Simulation summary

We ran PET-OMat-S (machine-learned potential) on Ru4AlTaTi2 (space group P4/mmm) and found that its volume is 14.7 Å3/atom.
When MoSSe (space group P63mc) ((0001) biaxial strain, ε = +0.8%) is calculated with MACE-MPA-0+D3(BJ) (machine-learned potential), the volume is 19.0 Å3/atom.
We ran rSCAN on spinel Hf3N4 and found that its volume is 13.1 Å3/atom. Experimentally, Hf3N4 (I-43d) has a volume of 10.75 Å³/atom (diffraction).
When Bi2ScAlO6 (space group R3) is calculated with MACE-MPA-0 (machine-learned potential), the volume is 12.9 Å3/atom.
We ran PET-OMat-S (machine-learned potential) on FeCo (space group R-3m) (uniaxial [0001] strain of +0.75%) and found that its volume is 11.3 Å3/atom. In experiments on unstrained FeCo (Pm-3m), the volume is 11.66 Å³/atom (diffraction).
When MnMgSe2 (space group P-4m2) is calculated with DFT-r2SCAN, the volume is 25.6 Å3/atom.
We ran DFT-r2SCAN on BiCu (space group R-3m) and found that its volume is 21.6 Å3/atom.
When Ga3Mn2Er2 (space group Pnma) is calculated with DFT-PBE, the volume is 18.8 Å3/atom.